First-principles data

Q: What does r2SCAN+rVV10 give for C₈H₁₂FeKN₈ [#15]?
A: The cell volume per atom is 11.0 A^3/atom.
In the lab, it shows a volume of 11.71 Å³/atom (193 K, diffraction).

Q: What does r²SCAN give for Ti₅B₆ [#65]?
A: The cell volume per atom is 10.0 A^3/atom.

Task: estimate the r²SCAN result for AgCo₄Zr [#216].
Answer: cell volume per atom 13.4 A^3/atom

Q: What does r²SCAN give for Ir₃Ce [#194]?
A: The cell volume per atom is 17.8 A^3/atom.
In experiments on Ir3Ce (R-3m), the volume is 17.65 Å³/atom (diffraction).

Task: estimate the r2SCAN+rVV10 result for IrAuI₄ [#15].
Answer: cell volume per atom 37.5 A^3/atom

Task: estimate the r²SCAN result for Sn₂CuNi [#164].
Answer: cell volume per atom 17.7 A^3/atom

Q: What does r²SCAN give for CeTh3S8 [I4/mmm]?
A: The cell volume per atom is 24.5 A^3/atom.

Task: estimate the r²SCAN result for YCrRh4Ga2 [P4/mmm].
Answer: cell volume per atom 15.0 A^3/atom